First-principles data

Within hybrid DFT (HSE06), CHf₂N₄ [P3̄m1] (under biaxial strain of +3% in the (0001) plane) is found to have a computed smallest direct gap of 3.543 eV, a hole mass (harmonic mean over directions) of 1.005 m_e and a mean in-plane stress, positive in tension of 8.603 GPa.
BaFGeSc [P4/nmm] (at the lattice parameters of BaScSiF) was studied in B1WC, where its computed smallest direct gap equals 1.615 eV.
Within DFT (r2SCAN), anatase O₂Ti [I4₁/amd] (sheared by +2.25% between the [001] and [110] axes) is found to have a computed smallest direct gap of 2.876 eV. Measurements on unstrained O2Ti (anatase, I41/amd) find a smallest direct gap of 3.5 eV.
Ba2ScBiSn2O9 [Cmmm] was studied in DFT-LDA, where its computed smallest direct gap equals 2.344 eV.
Ba₂Cd₂Cu₂S₅ [C2/m] was studied in hybrid DFT (HSE06), where its computed smallest direct gap equals 2.157 eV, its shear modulus (Hill average) equals 22.23 GPa, its Young's modulus (Hill average) equals 57.52 GPa, its Poisson's ratio (Hill average) equals 0.293, its longitudinal speed of sound in a polycrystal equals 3.870 km/s and its transverse speed of sound in a polycrystal equals 2.092 km/s. Experiment gives it a band gap of 2.21 eV (UV-vis diffuse reflectance).
Within DFT (r2SCAN), CdGeMg₂S₄ [Cm] (+3% equibiaxial strain in (001), other strain components zero) is found to have a computed smallest direct gap of 1.280 eV.
Within mTASK, TeZn [P4₂/mnm] (sheared by +4.5% between the [110] and [001] axes) is found to have a computed smallest direct gap of 2.628 eV. Measurements on unstrained TeZn (cubic, F-43m) find a band gap of 2.26 eV (300 K).
CTe₂ [Cmce] was studied in HSEsol, where its computed smallest direct gap equals 1.221 eV.
Within hybrid DFT (HSE06), HfO₈Sn₂Zr [Pm] is found to have a computed smallest direct gap of 4.606 eV.
HfMgO₆Pb₂ [F4̄3m] was studied in DFT (PBEsol), where its computed smallest direct gap equals 1.377 eV.
Within evGW0@r²SCAN, GeSi5 [C222] (-1.5% biaxial strain in the (001) plane) is found to have a computed smallest direct gap of 1.058 eV.
Within HISS+SOC, C₄H₆AuF₆N₂P [Pa3̄] (-1% strain applied along the [110] axis) is found to have a computed smallest direct gap of 6.028 eV.